Computed values

r2SCAN run on delafossite copper aluminum oxide in No. 166 finished: threshold energy for strong absorption (10 per micrometer) = 2.916 eV, reflectance R at λ = 589 nm = 18.19 %, refractive index at 589 nm = 2.487, extinction coefficient at 589 nm = 0.000, refractive index at 193 nm = 1.558, extinction coefficient at 193 nm = 0.700
PBEsol run on TiNbMoRu4Ag in No. 123, (1,1) superlattice finished: formation energy per atom = -0.08 eV/atom
MACE-MPA-0 (machine-learned potential) run on YLu in P-3m1, 2 + 2 superlattice finished: formation energy per atom = 0.01 eV/atom
r²SCAN+D3(BJ) run on Zr2Sn2S5Se2Te in No. 156, (4,4) superlattice finished: formation energy per atom = -1.07 eV/atom
r2SCAN run on Ti2CoSb in No. 11 finished: lattice constant a = 5.394 Å, b = 3.648 Å, cell parameter along the c axis = 7.223 Å, calculated density = 6.765 g/cc, mean nearest-neighbor separation = 2.439 Å, conventional unit cell angle β = 107.3 degrees
PBEsol run on TiCo in No. 221 finished: volume per atom = 12.7 A^3/atom
PBEsol run on Zn2InGaP2O2 in No. 6, (1,1) superlattice finished: density of states within about 0.4 eV of the Fermi energy = 0.112 states/eV per atom
PBEsol run on CdZnS2 in No. 160 finished: formation energy per atom = -0.69 eV/atom
r²SCAN+rVV10 run on SnZnS2, atomically thin sheet finished: lattice constant a = 3.809 Å, mean nearest-neighbor separation = 2.413 Å, out-of-plane distance between the outermost atoms = 4.559 Å
r2SCAN run on Cd2HgSe2Te in No. 44 finished: electron effective mass = 0.04 m₀
r²SCAN+D4 run on indium suboxide (In2O), atomically thin sheet, 2L, θ = 180°, In aligned over a deeper In atom finished: WF = 4.26 eV
rSCAN run on SnBiTe3 in P21/m finished: density of states within about 0.4 eV of the Fermi energy = 0.426 states/eV per atom
r2SCAN run on RhAuCd4 in P4/mmm finished: volume per atom = 22.0 A^3/atom
r2SCAN run on AgGa3P2Se2 in No. 115 finished: formation energy per atom = -0.51 eV/atom
HSE06 run on PbSnSe2 in R3m finished: calculated density = 6.789 g/cc, mean nearest-neighbor separation = 2.880 Å, lattice constant a = 4.204 Å, cell parameter along the c axis = 23.20 Å, mean interatomic distance between selenium and its 6 nearest neighbouring atoms = 3.119 Å
r2SCAN run on Pd4Si in No. 65 finished: formation energy per atom = -0.47 eV/atom
WC run on nickel oxide (NiO) in No. 131 finished: elastic stiffness c11 = 279.7 GPa, elastic stiffness c12 = 112.3 GPa, elastic stiffness c13 = 183.1 GPa, elastic stiffness c33 = 457.9 GPa
MACE-MPA-0 (machine-learned potential) run on TiW2N in No. 129 finished: volume per atom = 12.9 A^3/atom
TM run on MoWFe6 in No. 38, (1,1) superlattice finished: density of states within about 0.4 eV of the Fermi energy = 0.824 states/eV per atom, spin polarisation of the electronic states near the Fermi level = 19.78 %, max. atomic spin moment m_s = 2.565 Bohr magnetons
PBEsol run on Zr3Sn in No. 194 finished: density of states within about 0.4 eV of the Fermi energy = 0.953 states/eV per atom
PET-OMat-S (machine-learned potential) run on BaSrNi2S6 in No. 164, (2,2) superlattice finished: formation energy per atom = -0.88 eV/atom
r2SCAN run on NbMo2Al in No. 123 finished: formation energy per atom = -0.09 eV/atom
PBEsol run on Mo2NiPt in No. 10, (4,4) superlattice finished: density of states within about 0.4 eV of the Fermi energy = 0.764 states/eV per atom
r2SCAN run on NdPt2Ge2 in No. 139 (remark: doubtful: the cell isn't fully relaxed) finished: formation energy per atom = -0.90 eV/atom
rev-vdW-DF2 run on La2Cu2Zn4SiGe in No. 25, (1,1) superlattice finished: density of states within about 0.4 eV of the Fermi energy = 0.384 states/eV per atom
HSE06 run on zircon-type LuCrO4 finished: max. atomic spin moment m_s = 0.999 Bohr magnetons
PBEsol0 run on MgO in Fm-3m finished: G_VRH = 140.8 GPa, VRH-averaged elastic modulus E = 334.7 GPa, elastic stiffness c11 = 335.5 GPa, elastic stiffness c12 = 101.2 GPa, elastic stiffness c44 = 159.1 GPa, Hill-averaged Poisson ratio = 0.189; vs measured: shear modulus 132 GPa (298 K), Young's modulus 320 GPa (cubic), C11 289.2 GPa (rock-salt, single crystal, 293 K), C12 95.1 GPa (293 K), C44 148 GPa (periclase, single crystal, 298 K), Poisson's ratio 0.18 (298 K)
PBEsol run on aluminum vanadate (AlVO4) in No. 227 finished: electron effective mass = 2.76 m₀
PBEsol+DMFT run on Ga2RuIr in No. 225 finished: largest long-lived d-shell local moment in the paramagnetic state = 0.035 Bohr magnetons, largest instantaneous d-shell magnetic moment = 1.421 Bohr magnetons, mass enhancement m*/m = 1.085
rSCAN run on TiWSi2O8 in Imm2, 1 + 1 superlattice finished: magnetization M = 0.03 μ_B/atom
r2SCAN run on Pt5In in No. 65 finished: volume per atom = 15.9 A^3/atom
EAM (force field) run on L12-ordered CoPt3 finished: volume per atom = 13.9 A^3/atom; vs measured: volume 14.06 Å³/atom (diffraction)